Simulation summary

r2SCAN with independent particles and r2SCAN's gap gives orthorhombic NNbO2Sr (Ima2) an ion-clamped dielectric constant within the independent-particle approximation (IPA) of 6.24 and a spread of the absorption onset energy E_onset between polarisations of 0.27 eV. r2SCAN+rVV10 with independent particles and HSE06's gap predicts that rhombohedral CuI2SbSr2 (R3m) has an ion-clamped dielectric constant within the independent-particle approximation (IPA) of 6.13, a spread of the absorption onset energy E_onset between polarisations of 0.92 eV, a theoretical maximum solar cell efficiency for a film 500 nm thick of 14.4 % and an absorption coefficient at 589 nm of 6.07 per μm. r2SCAN+rVV10 with independent particles and r2SCAN+rVV10's gap gives rhombohedral CdK4P2 (R-3m) an ion-clamped dielectric constant within the independent-particle approximation (IPA) of 5.51 and a spread of the absorption onset energy E_onset between polarisations of 0.22 eV. r2SCAN+rVV10 with independent particles and r2SCAN+rVV10's gap predicts that rhombohedral Br6Ge2Ra (R32) has an ion-clamped dielectric constant within the independent-particle approximation (IPA) of 6.60 and a spread of the absorption onset energy E_onset between polarisations of 0.01 eV. r2SCAN+rVV10 with independent particles and r2SCAN+rVV10's gap predicts that demicheleite-(Cl) (BiSCl) (Pnma) has an ion-clamped dielectric constant within the independent-particle approximation (IPA) of 8.13 and a spread of the absorption onset energy E_onset between polarisations of 0.17 eV. an independent-particle absorption spectrum (r2SCAN, shifted to HSE06's gap) gives trigonal Mg2P2Zn (P3m1) an ion-clamped dielectric constant within the independent-particle approximation (IPA) of 9.10, an IPA birefringence Δn(0) in the static limit of 0.088, an index of refraction n(λ → ∞) at the independent-particle level of 3.02, a spread of the absorption onset energy E_onset between polarisations of 0.03 eV and a calculated absorption onset offset E_onset − Eg of 0.70 eV. an independent-particle absorption spectrum (r2SCAN+D4, shifted to HSE06's gap) predicts that β-ClNZr has an ion-clamped dielectric constant within the independent-particle approximation (IPA) of 5.25, a spread of the absorption onset energy E_onset between polarisations of 0.29 eV and a calculated absorption onset offset E_onset − Eg of 1.08 eV. Measurements on it find an electronic permittivity of 5 (in the basal plane, optical reflectivity). r2SCAN+rVV10 with independent particles and HSE06's gap gives orthorhombic Ca2HfN4Ti (Pmm2) an ion-clamped dielectric constant within the independent-particle approximation (IPA) of 6.30, a spread of the absorption onset energy E_onset between polarisations of 1.19 eV, a theoretical maximum solar cell efficiency for a film 500 nm thick of 18.7 % and an absorption coefficient at 589 nm of 0.00 per μm. r2SCAN with independent particles and HSE06's gap gives monoclinic Nb2O13Ti4 (C2/c) an ion-clamped dielectric constant within the independent-particle approximation (IPA) of 5.67, an Abbe number Vd of 18.4, a spread of the absorption onset energy E_onset between polarisations of 0.20 eV and an absorption coefficient at 589 nm of 0.00 per μm. r2SCAN+rVV10 with independent particles and G0W0's gap gives hexagonal NaP2Re (P63/mmc) an ion-clamped dielectric constant within the independent-particle approximation (IPA) of 13.11, a spread of the absorption onset energy E_onset between polarisations of 0.62 eV, a theoretical maximum solar cell efficiency for a film 500 nm thick of 31.4 % and an absorption coefficient at 1064 nm of 0.00 per μm. r2SCAN+rVV10 with independent particles and HSE06's gap gives tetragonal Cl8SnSr3 (I4/mmm) an ion-clamped dielectric constant within the independent-particle approximation (IPA) of 3.40, an Abbe number Vd of 27.0, a spread of the absorption onset energy E_onset between polarisations of 0.28 eV, a theoretical maximum solar cell efficiency for a film 500 nm thick of 0.0 % and an absorption coefficient at 589 nm of 0.00 per μm. r2SCAN with independent particles and G0W0's gap predicts that tetragonal Ba2ClInO3 (P4/nmm) has an ion-clamped dielectric constant within the independent-particle approximation (IPA) of 3.56, an Abbe number Vd of 37.5, a spread of the absorption onset energy E_onset between polarisations of 0.02 eV and an absorption coefficient at 285 nm of 0.00 per μm. r2SCAN+rVV10 with independent particles and HSE06's gap gives orthorhombic Ba3NbOSb3 (Pnma) an ion-clamped dielectric constant within the independent-particle approximation (IPA) of 9.32, a spread of the absorption onset energy E_onset between polarisations of 0.28 eV and an absorption coefficient at 589 nm of 29.93 per μm. r2SCAN with independent particles and HSE06's gap predicts that B2S3 (R-3c) has an ion-clamped dielectric constant within the independent-particle approximation (IPA) of 5.38, a spread of the absorption onset energy E_onset between polarisations of 0.82 eV, a theoretical maximum solar cell efficiency for a film 500 nm thick of 13.0 % and an absorption coefficient at 589 nm of 0.00 per μm. an independent-particle absorption spectrum (r2SCAN+D4, shifted to HSE06's gap) gives ScSI (Pmmn) an ion-clamped dielectric constant within the independent-particle approximation (IPA) of 5.46, an IPA birefringence Δn(0) in the static limit of 0.140, an index of refraction n(λ → ∞) at the independent-particle level of 2.34, an Abbe number Vd of 8.5 and a calculated absorption onset offset E_onset − Eg of 0.19 eV. r2SCAN+rVV10 with independent particles and r2SCAN+rVV10's gap gives trigonal Ag2Br6Ce (P-31m) an ion-clamped dielectric constant within the independent-particle approximation (IPA) of 6.55 and a spread of the absorption onset energy E_onset between polarisations of 0.02 eV. an independent-particle absorption spectrum (r2SCAN, shifted to HSE06's gap) predicts that orthorhombic CsCuO2 (Cmcm) has an ion-clamped dielectric constant within the independent-particle approximation (IPA) of 3.46, an IPA birefringence Δn(0) in the static limit of 0.486, an index of refraction n(λ → ∞) at the independent-particle level of 1.86, an Abbe number Vd of 14.3, a spread of the absorption onset energy E_onset between polarisations of 0.18 eV and a calculated absorption onset offset E_onset − Eg of 0.41 eV. r2SCAN+rVV10 with independent particles and HSE06's gap predicts that orthorhombic Cs3Se4Ta (Pnma) has an ion-clamped dielectric constant within the independent-particle approximation (IPA) of 4.35, an Abbe number Vd of 10.6, a spread of the absorption onset energy E_onset between polarisations of 0.04 eV and an absorption coefficient at 589 nm of 0.00 per μm. r2SCAN+D4 with independent particles and r2SCAN+D4's gap gives rhombohedral Sb2Te3 an ion-clamped dielectric constant within the independent-particle approximation (IPA) of 39.24 and a spread of the absorption onset energy E_onset between polarisations of 0.03 eV. Experiment gives it an electronic permittivity of 32.5 (along c). r2SCAN with independent particles and HSE06's gap gives monoclinic HfO4Zr (P21/c) an ion-clamped dielectric constant within the independent-particle approximation (IPA) of 4.17, an Abbe number Vd of 39.1, a spread of the absorption onset energy E_onset between polarisations of 0.13 eV and an absorption coefficient at 589 nm of 0.00 per μm. an independent-particle absorption spectrum (r2SCAN, shifted to HSE06's gap) gives K3As (P63/mmc) an ion-clamped dielectric constant within the independent-particle approximation (IPA) of 6.55, a spread of the absorption onset energy E_onset between polarisations of 0.13 eV and a calculated absorption onset offset E_onset − Eg of 0.13 eV. an independent-particle absorption spectrum (r2SCAN, shifted to HSE06's gap) gives rhombohedral GaLuS2 (R3m) an ion-clamped dielectric constant within the independent-particle approximation (IPA) of 7.48, an IPA birefringence Δn(0) in the static limit of 0.122, an index of refraction n(λ → ∞) at the independent-particle level of 2.73, a spread of the absorption onset energy E_onset between polarisations of 0.11 eV and a calculated absorption onset offset E_onset − Eg of 1.27 eV. an independent-particle absorption spectrum (r2SCAN, shifted to HSE06's gap) gives tetragonal Na3S4Sb (P-421c) an ion-clamped dielectric constant within the independent-particle approximation (IPA) of 4.56, an IPA birefringence Δn(0) in the static limit of 0.019, an index of refraction n(λ → ∞) at the independent-particle level of 2.14, an Abbe number Vd of 14.0, a spread of the absorption onset energy E_onset between polarisations of 0.11 eV and a calculated absorption onset offset E_onset − Eg of 0.39 eV. r2SCAN with independent particles and HSE06's gap predicts that NASICON-type As3NaO12Ti2 has an ion-clamped dielectric constant within the independent-particle approximation (IPA) of 3.36, an Abbe number Vd of 25.7, a spread of the absorption onset energy E_onset between polarisations of 0.12 eV and an absorption coefficient at 589 nm of 0.00 per μm. r2SCAN+rVV10 with independent particles and r2SCAN+rVV10's gap predicts that rhombohedral Cs3O2Rb (R-3m) has an ion-clamped dielectric constant within the independent-particle approximation (IPA) of 4.38 and a spread of the absorption onset energy E_onset between polarisations of 0.18 eV. r2SCAN+rVV10 with independent particles and HSE06's gap predicts that trigonal F6Hg3S2Si (P-3m1) has an ion-clamped dielectric constant within the independent-particle approximation (IPA) of 3.82, an Abbe number Vd of 25.3, a spread of the absorption onset energy E_onset between polarisations of 0.09 eV, a theoretical maximum solar cell efficiency for a film 500 nm thick of 0.0 % and an absorption coefficient at 589 nm of 0.00 per μm. an independent-particle absorption spectrum (r2SCAN, shifted to HSE06's gap) predicts that VBO4 (I41/amd) has an ion-clamped dielectric constant within the independent-particle approximation (IPA) of 8.02, an IPA birefringence Δn(0) in the static limit of 0.083, an index of refraction n(λ → ∞) at the independent-particle level of 2.83, a double refraction at 589 nm (if that is longer than the direct-gap wavelength) of 0.010, a n at 589 nm (for ħω < direct Eg) of 3.16 and a spread of the absorption onset energy E_onset between polarisations of 0.06 eV. r2SCAN with independent particles and r2SCAN's gap gives tetragonal CdMgP4Sn2 (I-4) an ion-clamped dielectric constant within the independent-particle approximation (IPA) of 9.60 and a spread of the absorption onset energy E_onset between polarisations of 0.06 eV. r2SCAN+rVV10 with independent particles and HSE06's gap gives monoclinic Br5Ca4Sb (C2/m) an ion-clamped dielectric constant within the independent-particle approximation (IPA) of 4.14, a spread of the absorption onset energy E_onset between polarisations of 1.19 eV, a theoretical maximum solar cell efficiency for a film 500 nm thick of 20.1 % and an absorption coefficient at 589 nm of 3.82 per μm. r2SCAN with independent particles and HSE06's gap predicts that monoclinic Cs3F23Hg6Sn4 (C2/m) has an ion-clamped dielectric constant within the independent-particle approximation (IPA) of 3.09, a spread of the absorption onset energy E_onset between polarisations of 0.12 eV, a theoretical maximum solar cell efficiency for a film 500 nm thick of 0.8 % and an absorption coefficient at 589 nm of 0.00 per μm. r2SCAN+rVV10 with independent particles and r2SCAN+rVV10's gap predicts that monoclinic Ag2Br6Sn (Cm) has an ion-clamped dielectric constant within the independent-particle approximation (IPA) of 5.73 and a spread of the absorption onset energy E_onset between polarisations of 0.23 eV. r2SCAN with independent particles and r2SCAN's gap predicts that monoclinic AsLiSe2 (Cc) (gap: own, wavelength: 2000, thickness: 500) has an ion-clamped dielectric constant within the independent-particle approximation (IPA) of 10.61.